Calculated properties

* BiSbSeTe2, neutral Bi vacancy in a sheet, 35-atom cell: DFT-PBE (remark: doubtful) work function 5.11 eV
* MgHfAs<sub>2</sub> in I-42d: SevenNet-l3i5 (machine-learned potential) formation energy -0.51 eV per atom
* Co<sub>4</sub>NiSi<sub>10</sub> in C2/m: DFT-PBE lattice constant a 6.563 Å, lattice constant b 3.795 Å, lattice constant c 15.69 Å
* AlN (110) in F-43m, slab thickness = 9.3 Å: DFT-PBEsol (remark: doubtful: it includes the strain energy of another functional's geometry) surface energy 2.39 J/m²
* alpha-B in R-3m, neutral B interstitial, 48-atom cell, from the pure elements: DFT-r2SCAN formation energy 5.07 eV
* SnPtS<sub>2</sub>Se<sub>2</sub> in Pm, 2D sheet, 2L: PBE+D3(BJ) cleavage energy 0.48 J/m²
* NbWS3Se in P3m1, neutral H interstitial, 24-atom cell: GFN1-xTB (tight binding) density of states within about 0.4 eV of the Fermi level 0.399 states/eV per atom
* Ge3Hf3N8 in P-6, Al substituting for Ge, 1 in 6: DFT-PBE largest spin moment on one atom 0.145 μB
* YIn<sub>2</sub>Ga<sub>9</sub>N<sub>12</sub> in P1: DFT-PBE density 5.957 g/cm³, mean distance to the nearest neighbour 1.986 Å, lattice constant a 6.323 Å, lattice constant b 6.677 Å, lattice constant c 8.539 Å, mean distance from In to its 4 nearest neighbours 2.145 Å
* B3 AlP, Se atom occupying a P lattice site (Se<sub>P</sub>), sublattice concentration 1/16: DFT (LDA) calculated widest gap near the Fermi level 1.277 eV, calculated gap between filled and empty levels 0.000 eV [experiment: undoped AlP (adamantine, F-43m): band gap = 2.41 eV (300 K)]
* CrB in Cmcm: DFT-PBE lattice constant a 2.924 Å, lattice constant b 7.835 Å, lattice constant c 2.913 Å, density 6.250 g/cm³, mean distance to the nearest neighbour 1.966 Å, shortest distance between two atoms 1.773 Å [experiment: a = 2.967, b = 7.853, c = 2.927 Å (polycrystal, X-ray diffraction, on the paper's own axes), density = 6.1 g/cm³ (δ, orthorhombic)]
* Ga4InAlP4As2 in Cm, No. 8: HSE06@PBE calculated smallest direct gap 2.052 eV
* t-LaVO<sub>4</sub> (100), slab thickness = 11.3 Å: DFT-HSE06 calculated band gap 4.34 eV [experiment: bulk LaVO4 (monoclinic monazite, P21/c): band gap = 3.5 eV (powder)]
* K<sub>2</sub>O<sub>6</sub>BrCl in R3m: DFT-PBEsol static dielectric constant 6.5
* Pt4SeS7, sheet: DFT-PBEsol (remark: doubtful) ionization potential 6.34 eV
* NbVCO (11-20) in R3m, slab thickness = 7.6 Å: DFT-PBEsol calculated band gap 0.00 eV